DFT results

HSE06@PBE predicts that InGaS3 (C2/m) (+1% biaxial strain in the (001) plane) has a calculated bandgap energy of 1.62 eV. Experimentally, unstrained InGaS3 (P61) has a band gap of 2.73 eV (imaging spectroscopic ellipsometry).
GLLB-SC gives GeBi3SbS7 (#156) an electron band mass of 0.29 m0.
DFT (r2SCAN) predicts that HfZrO4 (#7) has an electron band mass of 1.97 m0.
PET-MAD-S 1.6 (machine-learned potential) gives Cd3HgSe4 (P-43m) (remark: without LO-TO splitting) an ω_max(Γ) of 176 cm⁻¹.
PBE0 predicts that Cd5Se4Te (#119) has a calculated E_g^dir of 2.014 eV. As measured, CdSe0.8Te0.2 (alloy, P63mc) has a band gap of 1.56 eV (film, optical absorption).
DFT-PBEsol predicts that SnSi7C8 (#6) has an electron band mass of 0.35 m0.
MS2 gives B1 CdTe a D(E) averaged from about 0.2 eV below to about 0.2 eV above E_F of 0.401 states/eV per atom and an average band velocity magnitude at E_F of 5.407 10⁵ m/s.
PBE+D3 gives Cu2InGaO4 (#164) an enthalpy of formation of -1.22 eV/atom.
PBE+U predicts that CsKCoF4 (P1) has a net magnetic moment μ of 0.00 μB per atom.
rev-vdW-DF2 gives InAlB2N4 (#187) a calculated bandgap energy of 0.00 eV.
DFT-PBEsol gives Mg2CdZnO4 (#6) a calculated bandgap energy of 1.16 eV.
PET-MAD-S 1.6 (machine-learned potential) gives AgGaOS (#25) (-3.6% (010) biaxial strain) a volume of 16.5 Å³ per atom.